Calculated properties

We ran PET-OMat-S (machine-learned potential) on HfW2AlN4 [P3m1] (remark: without LO-TO splitting) and found that its maximum zone-center phonon frequency (no LO-TO splitting) is 764 1/cm.

When intermetallic Hf<sub>2</sub>Mo [#139] is calculated with PBEsol (remark: without LO-TO splitting), the maximum zone-center phonon frequency (no LO-TO splitting) is 154 1/cm.

We ran LDA on hcp silver [#194] (remark: without LO-TO splitting) and found that its maximum zone-center phonon frequency (no LO-TO splitting) is 182 1/cm.

We ran PET-OMat-S (machine-learned potential) on indium nitride [#216] (under 2.5 GPa) (remark: without LO-TO splitting) and found that its maximum zone-center phonon frequency (no LO-TO splitting) is 448 1/cm. In experiments on InN (F-43m), the highest zone-centre phonon is 457 cm⁻¹ (film, Raman scattering).

We ran PBEsol on BaSrSnGe [Amm2] (remark: without LO-TO splitting) and found that its maximum zone-center phonon frequency (no LO-TO splitting) is 172 1/cm.

We ran PBEsol on intermetallic MgScGa<sub>2</sub> [#123] (remark: without LO-TO splitting) and found that its maximum zone-center phonon frequency (no LO-TO splitting) is 303 1/cm.

We ran r2SCAN on Ga<sub>2</sub>Na<sub>2</sub>OSe<sub>3</sub> [#5] ([010] axis strained uniaxially by -0.5%) (remark: without LO-TO splitting) and found that its maximum zone-center phonon frequency (no LO-TO splitting) is 623 1/cm.

When ordered Mo<sub>0.25</sub>W<sub>0.75</sub>O<sub>3</sub> [#6] (+0.8% (001) biaxial strain) is calculated with PBEsol (remark: without LO-TO splitting), the maximum zone-center phonon frequency (no LO-TO splitting) is 1018 1/cm.

When intermetallic Mo<sub>4</sub>Al<sub>3</sub> [#139] is calculated with PET-OMat-S (machine-learned potential) (remark: without LO-TO splitting), the maximum zone-center phonon frequency (no LO-TO splitting) is 355 1/cm.

We ran MACE-MPA-0 (machine-learned potential) on intermetallic Mg<sub>3</sub>PtAu<sub>2</sub> [#123] (remark: without LO-TO splitting) and found that its maximum zone-center phonon frequency (no LO-TO splitting) is 263 1/cm.

We ran r2SCAN+D3(BJ) on ZrHf<sub>2</sub>S<sub>3</sub>Se<sub>3</sub> [#156] (under 2 GPa) (remark: without LO-TO splitting) and found that its maximum zone-center phonon frequency (no LO-TO splitting) is 338 1/cm.

We ran SevenNet-0 (machine-learned potential) on chalcopyrite zinc germanium phosphide (remark: without LO-TO splitting) and found that its maximum zone-center phonon frequency (no LO-TO splitting) is 307 1/cm. In experiments on ZnGeP2 (I-42d), the highest zone-centre phonon is 399 cm⁻¹ (optical phonon spectroscopy).

We ran PBEsol on HgMn<sub>2</sub>Y [R3m, No. 160] (remark: doubtful; without LO-TO splitting) and found that its maximum zone-center phonon frequency (no LO-TO splitting) is 238 1/cm.

We ran PBEsol on In6P3As2Sb [P-4m2] (remark: without LO-TO splitting) and found that its maximum zone-center phonon frequency (no LO-TO splitting) is 306 1/cm.

When intermetallic VPt [#221] is calculated with r2SCAN (remark: without LO-TO splitting), the maximum zone-center phonon frequency (no LO-TO splitting) is 160 1/cm.

We ran GFN1-xTB (tight binding) on ordered Sn<sub>0.5</sub>Ge<sub>2.5</sub>C [#35] (under 6 GPa) (remark: doubtful: it relaxed to a cell whose proportions differ from the given one's by over 8%; without LO-TO splitting) and found that its maximum zone-center phonon frequency (no LO-TO splitting) is 646 1/cm.

We ran r2SCAN on intermetallic NbVPd<sub>2</sub> [#123] (remark: without LO-TO splitting) and found that its maximum zone-center phonon frequency (no LO-TO splitting) is 241 1/cm.

We ran PET-OMat-S (machine-learned potential) on intermetallic TiNbGaAl [#47] (+1% (100) biaxial strain) (remark: without LO-TO splitting) and found that its maximum zone-center phonon frequency (no LO-TO splitting) is 312 1/cm.

When rock-salt InP [Fm-3m] is calculated with PET-OMAD-S (machine-learned potential) (remark: without LO-TO splitting), the maximum zone-center phonon frequency (no LO-TO splitting) is 172 1/cm. As measured, InP (zinc blende, F-43m) has a highest zone-centre phonon of 302 cm⁻¹ (confocal micro-Raman).

We ran PBEsol on TiIrSi2 [Pmc21] (remark: without LO-TO splitting) and found that its maximum zone-center phonon frequency (no LO-TO splitting) is 476 1/cm.

We ran r2SCAN on intermetallic Ni<sub>3</sub>In<sub>2</sub>Bi [#187] (remark: without LO-TO splitting) and found that its maximum zone-center phonon frequency (no LO-TO splitting) is 224 1/cm.

We ran r2SCAN+D3(BJ) on In2Se2BrI [Cm] (remark: without LO-TO splitting) and found that its maximum zone-center phonon frequency (no LO-TO splitting) is 244 1/cm.

We ran PBEsol on chalcopyrite silver aluminium sulfide [#122] (remark: without LO-TO splitting) and found that its maximum zone-center phonon frequency (no LO-TO splitting) is 435 1/cm.

We ran MACE-MPA-0 (machine-learned potential) on ordered Hg<sub>0.25</sub>Zn<sub>0.75</sub>S [#8] (under 1.5 GPa) (remark: without LO-TO splitting) and found that its maximum zone-center phonon frequency (no LO-TO splitting) is 316 1/cm.

We ran PBEsol on monoclinic hafnia [#14] (remark: without LO-TO splitting) and found that its maximum zone-center phonon frequency (no LO-TO splitting) is 756 1/cm. In the lab, it shows a highest zone-centre phonon of 773 cm⁻¹ (Raman scattering).

When Pb<sub>2</sub>CdS<sub>3</sub> (lead cadmium sulfide) [#71] is calculated with SG4 (remark: without LO-TO splitting), the maximum zone-center phonon frequency (no LO-TO splitting) is 235 1/cm.

When GaIn<sub>2</sub>AsPSb [#8] is calculated with PBEsol (remark: without LO-TO splitting), the maximum zone-center phonon frequency (no LO-TO splitting) is 336 1/cm.

When anatase-type zirconium dioxide [#141] is calculated with LDA (remark: without LO-TO splitting), the maximum zone-center phonon frequency (no LO-TO splitting) is 633 1/cm. In experiments on ZrO2 (monoclinic, P21/c), the highest zone-centre phonon is 757 cm⁻¹ (highest Raman-active mode, Raman spectroscopy).

We ran HSE06 on AuAlS2 [P2/c] (+2.25% uniaxial strain along [001], other dimensions held) (remark: without LO-TO splitting) and found that its maximum zone-center phonon frequency (no LO-TO splitting) is 433 1/cm.

We ran PET-OMat-S (machine-learned potential) on Cu<sub>2</sub>HgPbS<sub>4</sub> (copper mercury lead sulfide) [#121] (-1% (001) biaxial strain) (remark: without LO-TO splitting) and found that its maximum zone-center phonon frequency (no LO-TO splitting) is 274 1/cm.

When CaAuP [P63/mmc] is calculated with SevenNet-l3i5 (machine-learned potential) (remark: without LO-TO splitting), the maximum zone-center phonon frequency (no LO-TO splitting) is 238 1/cm.

When Fe<sub>2</sub>Mn<sub>4</sub>GeSi [#115] (under 16 GPa) is calculated with PET-OMat-S (machine-learned potential) (remark: without LO-TO splitting), the maximum zone-center phonon frequency (no LO-TO splitting) is 400 1/cm.